DFT results

r²SCAN predicts that CoPt2NiAl4 (space group Pmmm) has a theoretical band gap of 0.0 eV.
rev-vdW-DF2 predicts that Ag8InSbBi2 (space group P-4m2) (1 + 1 superlattice) has a theoretical band gap of 0.0 eV.
HSE06 predicts that titanium monosulfide (space group P-6m2) has a theoretical band gap of 0.0 eV.
r²SCAN predicts that HfRu2Cu (space group P4/mmm) has a theoretical band gap of 0.0 eV.
In the lab, AgGaSeS (alloy, I-42d) shows a band gap of 2.33 eV (nanostructure, UV-vis absorption edge extrapolation). HSE06 gives AgGaSeS (space group Pmm2) (1 + 1 superlattice) a theoretical band gap of 1.1 eV.
WC predicts that NaCaSb (space group F-43m) has a theoretical band gap of 1.6 eV.
vdW-DF3-opt1 predicts that MnP-type IrSi (space group Pnma) has a theoretical band gap of 0.0 eV.
HSE06 predicts that a sheet of PbAt2 (two layers, turned 180°, At over a deeper At) has a theoretical band gap of 2.5 eV.
Experimentally, WO3 (P21/c) has a band gap of 2.7 eV. HSE06 predicts that tungsten trioxide (space group P6_3) (remark: doubtful: two programs disagree under PBEsol) has a theoretical band gap of 3.6 eV.
HSE06 predicts that Ga4Se3STe2 (space group Cm) has a theoretical band gap of 2.6 eV.
LDA predicts that Ti2Pb (space group Cmcm) has a theoretical band gap of 0.0 eV.
r²SCAN predicts that Ta4MoWFe2 (space group P4/mmm) (2 + 2 superlattice) has a theoretical band gap of 0.0 eV.
GW (G₀W₀@r2SCAN) predicts that Mg2SnGeO6 (space group Amm2) (2 + 2 superlattice) has a theoretical band gap of 4.6 eV.
HSE12s gives NiPdAl (space group P4/mbm) (1 + 1 superlattice) a theoretical band gap of 0.0 eV.
GW (G₀W₀@HSE06) gives ordered KBr0.5Cl0.5 (space group P4/nmm) (2 + 2 superlattice) a theoretical band gap of 7.7 eV.
LDA predicts that a sheet of Te2As2S (two layers, parallel, Te over S) has a theoretical band gap of 0.7 eV.